Calculated properties

## tetragonal molybdenum(IV) oxide, +2.4% [001] uniaxial strain
GGA-PBE results
net spin moment: 0.67 μB per atom

## Sc4Mn2Ni2Ge3 (space group Cmcm, #63)
GGA-PBE results
largest on-site spin moment: 2.760 μ_B

## Sr2HfSnO6 (space group I4/m, #87)
r²SCAN results
remark: doubtful
harmonic mean of the directional hole effective masses: 2.060 m_0

## SnZnO2 (space group P4mm)
r2SCAN+rVV10 results
theoretical smallest valence-to-conduction band gap at the same k-point: 2.179 eV

## BiRuLa2O6 (space group R3, #146)
WC results
net spin moment: 0.10 μB per atom

## GeSiAs2O (space group Cc, #9), ε_biax = -3.6% in the (100) plane
GGA-PBEsol results
V/N: 19.1 A^3/atom

## Co2PtNi5 (space group P4/mmm, #123)
AM05 results
V/N: 11.0 A^3/atom

## WMo3S6Se2 (space group Cm, #8), under 4 GPa
GGA-PBE results
harmonic mean of the directional hole effective masses: 0.661 m_0

## Fe2SnSi (space group P-6m2), on the lattice of Fe2GeSi
GGA-PBEsol results
theoretical band gap Eg: 0.00 eV

## marcasite-type osmium diphosphide, +0.8% [010] uniaxial strain
r²SCAN results
remark: doubtful
mean electronic dielectric constant ε∞: 16.15
static refractive index n(0) averaged over directions: 4.019

## ScVHg (space group I4mm, #107)
PET-OMat-S (machine-learned potential) results
remark: not the ground state
G_Hill: 33.14 GPa
Young's modulus (Voigt–Reuss–Hill average): 88.65 GPa
stiffness matrix element C11: 139.1 GPa
stiffness matrix element C12: 61.91 GPa
stiffness matrix element C13: 81.12 GPa
stiffness matrix element C33: 98.04 GPa

## W2MoSi6 (space group C222, #21), -0.5% [001] uniaxial strain
GGA-PBEsol results
theoretical band gap Eg: 0.00 eV

## Zr2CN (space group P4/mmm, #123), -3% [001] uniaxial strain
GGA-PBE results
DOS near EF (about ±0.2 eV): 0.245 states/eV per atom
avg. Fermi velocity vF: 8.146 10⁵ m/s
strain energy: 18.18 meV/atom
uniaxial normal stress (compression negative): -16.34 GPa

## GeSiO4 (space group P321)
GGA-PBEsol results
V/N: 16.9 A^3/atom

## NbMoSe3Te (space group P3m1, #156)
rSCAN results
remark: doubtful: it includes the strain energy of another functional's geometry
heat of formation: -0.71 eV/atom

## layered hexagonal scandium(III) nitride
PET-MAD-S 1.6 (machine-learned potential) results
V/N: 13.3 A^3/atom
measured: ScN (Fm-3m): volume 11.46 Å³/atom (diffraction)